Computed values

LiCrBO₄ (space group I-4, #82)
functional: PBE
volume: 10.6 Å³ per atom

Cs2CuVSe4 (space group Fddd)
functional: DD-r2SCANH with spin-orbit coupling
computed band gap: 2.24 eV

Zn₂(OH)₄·5H₂O (space group C2, #5)
functional: r2SCAN+rVV10
computed least direct gap: 4.01 eV

Ca3N2 (space group I4/mmm), no spin
functional: r2SCAN
formation energy: -0.65 eV per atom
experiment: Ca3N2 (Ia-3): formation enthalpy = -431 kJ/mol, or -0.8934 eV/atom (single crystal, 298 K)

TlFeCl6 (space group R-3)
functional: r2SCAN+U+rVV10
density: 4.22 g/cm³
energy above competing phases: 59 meV/atom

LiLaS2 (space group R-3m)
functional: r2SCAN+rVV10
volume: 22.9 Å³ per atom

OsC3O3I3 (space group P-1)
functional: r2SCAN+rVV10
density: 4.50 g/cm³
energy above competing phases: 55 meV/atom
cohesive energy: 5.03 eV/atom

GeAs (space group R3m, #160)
functional: optB86b-vdW
density: 5.07 g/cm³
states at Fermi level: 0.07 per eV per atom
experiment: GeAs (tetragonal high-pressure phase (distorted NaCl), quenched, I4mm): density = 6.1 g/cm³ (X-ray density)

Rb2CuAuI6 (space group C2/m)
functional: HSEsol
net magnetic moment: 0.00 μB per atom

BaNb₂O₆ (space group Amm2, #38)
functional: r2SCAN
formation energy: -3.06 eV per atom

Ag₂CuMnO₄ (space group C2/m, #12)
functional: PBE
volume: 12.5 Å³ per atom

AuVS₂ (space group R3m, #160)
functional: r2SCAN
volume: 18.3 Å³ per atom
experiment: AuVS2 (P63/mmc): volume = 16.49 Å³/atom (diffraction)

KMnHO (space group Pca2₁, #29)
functional: r2SCAN+rVV10
largest atomic moment: 3.45 μB
magnetisation: 0.00 T
lead of parallel spins over the best other order: -205 meV per magnetic atom

Tm2S3 (space group Pnma)
functional: HSE06
volume: 20.6 Å³ per atom
experiment: Tm2S3 (R-3c): volume = 24.11 Å³/atom (diffraction)

O3-NaTiO₂
functional: r2SCAN
formation energy: -2.70 eV per atom

LiHoS₂ (space group R-3m, #166)
functional: PBE
volume: 20.3 Å³ per atom

Co₉P (space group Cmcm, #63)
functional: r2SCAN
largest atomic moment: 2.02 μB
magnetisation: 1.61 T
size of the spin polarisation at Fermi level: 58 %
lead of parallel spins over the best other order: 108.7 meV per magnetic atom

TiVRh₆ (space group Fm-3m, #225)
functional: r2SCAN
volume: 13.7 Å³ per atom

CsCuF₅ (space group Cmc2₁, #36)
functional: r2SCAN
largest atomic moment: 0.49 μB
magnetisation: 0.10 T
lead of parallel spins over the best other order: 0.0 meV per magnetic atom

Ti₆PdSb (space group Fm-3m, #225)
functional: r2SCAN
density: 6.32 g/cm³
cohesive energy: 4.69 eV/atom
states at Fermi level: 0.87 per eV per atom

CaReO₃ (space group R-3c, #167)
functional: r2SCAN
formation energy: -2.29 eV per atom

AcBr₃ (space group P6₃/m, #176)
functional: r2SCAN
net magnetic moment: 0.00 μB per atom

C2H2NI (space group C2/m)
functional: r2SCAN+D4
density: 2.91 g/cm³
energy above competing phases: 293 meV/atom

Mg₅I₂O₁₂ (space group R-3, #148)
functional: r2SCAN
volume: 10.6 Å³ per atom